At the DFT (PBE) level, ZrCe (R-3m, no. 166) shows a mean density of states in a window of roughly ±0.2 eV centred on EF of 2.305 states/eV per atom and an average Fermi velocity of 2.757 10⁵ m/s.
According to r2SCAN meta-GGA, Ga6InAlSb8 (F-43m, no. 216) ((110) plane strained biaxially by +2%) has a cell volume per atom of 30.6 Å³ per atom.
According to DFT (PBE), alpha-AlF3 (R-3c) has a relative energy vs. the Pm-3m polymorph of -0.79 meV/atom.
According to DFT (PBEsol), PbIr (P6/mmm, no. 191) has a mean density of states in a window of roughly ±0.2 eV centred on EF of 0.377 states/eV per atom.
At the MACE-MPA-0 (machine-learned potential) level, wurtzite MgO (P6_3mc, no. 186) (remark: without LO-TO splitting) shows a highest optical phonon frequency at Γ of 513 cm⁻¹. As measured, MgO (rocksalt, Fm-3m) has a highest zone-centre phonon of 396 cm⁻¹ (single crystal, 300 K, infrared spectroscopic ellipsometry).
According to r2SCAN meta-GGA, h-BN (P63/mmc) (-2% biaxial strain in the (0001) plane) has a theoretical electronic band gap of 4.33 eV. Measurements on unstrained BN (hexagonal, P63/mmc) find a band gap of 6.0 eV (direct).
At the PW91 level, CuMgPCl (Pmm2, no. 25) (under uniaxial strain of -1.5% in the [100] direction) shows a mean density of states in a window of roughly ±0.2 eV centred on EF of 0.238 states/eV per atom, an average Fermi velocity of 4.725 10⁵ m/s, a strain energy of 0.682 meV/atom and a uniaxial stress (tension positive) of -0.701 GPa.
According to MACE-MPA-0 (machine-learned potential), Hg2SSe (P3m1, no. 156) has a lowest zone-center optical phonon frequency (negative if imaginary) of 23.62 cm⁻¹.
According to r2SCAN meta-GGA, LiTlCl3 (Fm-3m) has an effective mass of electrons of 0.28 mₑ.
At the DFT (PBEsol) level, PbHgMo4 (C2/m, no. 12) (pressure: 6 GPa) shows a cell volume per atom of 16.7 Å³ per atom.
At the HSEsol level, AlInN2 (P3m1, no. 156) ((0001) plane strained biaxially by +1%) shows a theoretical smallest direct gap of 1.919 eV. As measured, Al0.5In0.5N (alloy, wurtzite, P63mc) has an optical gap of 2.56 eV (film, sputtered on sapphire, degenerate n-type 10^20-10^21 cm-3, Burstein-Moss shifted).
According to DFT (PBEsol), Pd3Rb2Se4 (Fddd, no. 70) (under uniaxial strain of +1% in the [010] direction) has a theoretical electronic band gap of 0.87 eV.